* trigonal Cd5HgTe6 (space group P3m1): PBE mean atomic volume 36.5 Å³/atom
* Se (space group P3121), +2% biaxial strain in the (0001) plane: LDA mean atomic volume 23.5 Å³/atom; vs lab value: unstrained Se (P3121): volume = 27.26 Å³/atom (diffraction)
* monoclinic In2PAs (space group Pm), +1% biaxial strain in the (001) plane: PBE mean atomic volume 28.2 Å³/atom
* monoclinic Au2P3 (space group C2/m): SevenNet-0 (machine-learned potential) mean atomic volume 19.6 Å³/atom; vs lab value: volume = 18.77 Å³/atom (diffraction)
* orthorhombic strontium zirconium oxide (space group Imma): PET-MAD-S 1.6 (machine-learned potential) mean atomic volume 13.9 Å³/atom; vs lab value: SrZrO3 (Pnma): volume = 13.79 Å³/atom (diffraction)
* tetragonal RbScTi2O6 (space group I-42m): PBE mean atomic volume 11.6 Å³/atom
* monoclinic PdCu5Sn2 (space group Pm), +0.5% uniaxial strain along [100]: SevenNet-0 (machine-learned potential) mean atomic volume 14.8 Å³/atom
* hexagonal Gd2CoAl3 (space group P6_3/mmc): PBE+U mean atomic volume 19.2 Å³/atom
* orthorhombic silver(I) sulfide (space group Cmcm), -2.4% biaxial strain in the (001) plane: PET-MAD-S 1.6 (machine-learned potential) mean atomic volume 20.1 Å³/atom; vs lab value: unstrained Ag2S (P21/c): volume = 18.95 Å³/atom (diffraction)
* trigonal Sc2YBN4 (space group P3m1), at 8 GPa: PBEsol mean atomic volume 12.6 Å³/atom
* hexagonal In2GaAlS6 (space group P-6m2), at 2 GPa: PET-MAD-S 1.6+D3(BJ) (machine-learned potential) mean atomic volume 20.2 Å³/atom
* rhombohedral KCrSe2 (space group R-3m), +1% biaxial strain in the (0001) plane: PBE mean atomic volume 24.2 Å³/atom
* AgInFe2Te4 (space group I-42m), -0.75% biaxial strain in the (001) plane: MACE-MPA-0 (machine-learned potential) mean atomic volume 31.2 Å³/atom
* tetragonal TbTe2 (space group P4/nmm), +2.25% biaxial strain in the (001) plane: PBEsol mean atomic volume 29.1 Å³/atom
* L12 Ni3Mn, -1% biaxial strain in the (111) plane: PBEsol mean atomic volume 10.6 Å³/atom; vs lab value: unstrained Ni3Mn (Pm-3m): volume = 11.60 Å³/atom (diffraction)
* LiNbO3-type magnesium metasilicate, -1.5% uniaxial strain along [0001]: PBEsol mean atomic volume 8.5 Å³/atom; vs lab value: unstrained MgSiO3 (Pbca): volume = 10.39 Å³/atom (diffraction)
* trigonal Li2SnN2 (space group P-3m1), +1% uniaxial strain along [0001]: PBE+D3 mean atomic volume 10.4 Å³/atom
* Cs6OBr4 (space group R-3c), +0.8% biaxial strain in the (0001) plane: PBE mean atomic volume 45.9 Å³/atom
* monoclinic Mg4CdHgAs4 (space group Pm): MACE-MPA-0 (machine-learned potential) mean atomic volume 22.4 Å³/atom
* rhombohedral ZrSn3S8 (space group R-3m), -0.8% uniaxial strain along [0001]: PBE mean atomic volume 24.4 Å³/atom
* cubic Y3ScRh4 (space group Im-3m): PBE mean atomic volume 19.4 Å³/atom
* 3C-carborundum, at 4 GPa: PBEsol mean atomic volume 10.3 Å³/atom; vs lab value: SiC (F-43m) at ambient pressure: volume = 10.35 Å³/atom (diffraction)
* orthorhombic WMo3S8 (space group Imm2): PET-OMat-S+D3(BJ) (machine-learned potential) mean atomic volume 17.5 Å³/atom
* tetragonal HfTiN2 (space group P4/mmm): PBEsol mean atomic volume 10.5 Å³/atom
* Nb5P6 (space group P63/mcm): LDA mean atomic volume 16.2 Å³/atom
* cubic SrZrFe4 (space group F-43m): MACE-MPA-0 (machine-learned potential) mean atomic volume 16.3 Å³/atom
* Ge3SiO8 (space group C2/m): r2SCAN mean atomic volume 8.9 Å³/atom
* orthorhombic Fe2PtNi (space group Pmm2): PBEsol mean atomic volume 12.2 Å³/atom
* monoclinic In2Ga3Al3N8 (space group Pm): PET-OMAD-S (machine-learned potential) mean atomic volume 12.0 Å³/atom
* tetragonal YRh2Si2 (space group I4/mmm), at 2 GPa: MACE-MPA-0 (machine-learned potential) mean atomic volume 16.4 Å³/atom
* trigonal Ga6PAs3Sb2 (space group P3m1): r2SCAN mean atomic volume 20.2 Å³/atom
* Chevrel-phase NaMo6Se8, +2% biaxial strain in the (10-10) plane: PBEsol mean atomic volume 20.6 Å³/atom; vs lab value: unstrained NaMo6Se8 (R-3): volume = 20.66 Å³/atom (300 K, diffraction)